1. Sc2BiSbSe6 (Cm, no. 8): r2SCAN+D3(BJ) CBM effective mass 0.64 m_0
2. chalcopyrite-type CuPN2: SOGGA11-X calculated largest energy gap near the Fermi level 5.575 eV, calculated HOMO-LUMO gap 5.575 eV
3. (001) YGeBi surface (Cmcm, no. 63), 10.4 Å thick film: HISS work function 4.24 eV
4. NiPt3Ag2Cu2Al8 (Fmm2, no. 42): PET-OMat-S (machine-learned potential) cell volume per atom 14.9 Å³/atom
5. Au8Ag, (110) film, about 12 Å thick ({100} on the underlying cubic axes), with Pt for the outermost Au: PBEsol mean nearest-neighbor separation 2.806 angstrom, thickness t measured between outermost atomic centres 9.876 angstrom, separation between a replacement atom and the closest atom in the rest of the thin film 2.776 angstrom
6. tausonite (strontium titanium oxide): HSE06 calculated largest energy gap near the Fermi level 3.322 eV, calculated HOMO-LUMO gap 3.322 eV; vs experiment: band gap 3.25 eV (perovskite, ellipsometry)
7. super-Cmcm indium(III) antimonide: PBEsol mean density of states in a window of roughly ±0.4 eV centred on EF 0.364 states/eV per atom
8. Y2Ag2Sn (P4/mbm, no. 127): PBEsol softest optical mode frequency at q = 0 (negative if unstable) 60.51 cm^-1